DFT results

* SnHgKF$_{6}$ (space group #1): DFT (r2SCAN) volume 18.2 Å³/atom
* NaLaS2 (space group I41/amd): DFT (r2SCAN) volume 25.6 Å³/atom
* Ta4SiP (space group P4/mcc): DFT-PBEsol volume 15.5 Å³/atom
* RaAgAu (space group Pmmm): DFT (r2SCAN) volume 30.7 Å³/atom
* PbSb$_{2}$S$_{4}$ (space group #166): rev-vdW-DF2 volume 25.0 Å³/atom
* Li2SiAs2 (space group Fdd2): DFT (r2SCAN) volume 19.5 Å³/atom
* Nb5Pd4P4 (space group I4/m): DFT (r2SCAN) volume 15.0 Å³/atom; vs observed: volume = 14.86 Å³/atom (295 K, diffraction)
* half-Heusler SnPtHf: DFT (r2SCAN) volume 21.3 Å³/atom; vs observed: volume = 20.94 Å³/atom (diffraction)
* rhombohedral boron nitride: optB86b-vdW volume 8.9 Å³/atom; vs observed: BN (F-43m): volume = 5.91 Å³/atom (diffraction)
* WHfNa$_{2}$O$_{6}$ (space group #148): hybrid DFT (HSE06) volume 12.0 Å³/atom
* RbHClF (space group #31): DFT (r2SCAN) volume 23.4 Å³/atom
* stannous sulfide (space group #40): rev-vdW-DF2 volume 24.3 Å³/atom; vs observed: SnS (Pnma): volume = 24.54 Å³/atom (diffraction)
* WLi$_{4}$O$_{5}$ (space group #12): r²SCAN+U volume 8.7 Å³/atom
* Cd(NO₃)Cl (space group Pnma, orthorhombic): r²SCAN+rVV10 volume 15.7 Å³/atom
* L10 IrV: DFT (r2SCAN) volume 13.7 Å³/atom; vs observed: volume = 14.00 Å³/atom (diffraction)
* AlPtNb$_{2}$ (space group #225): DFT (r2SCAN) volume 16.9 Å³/atom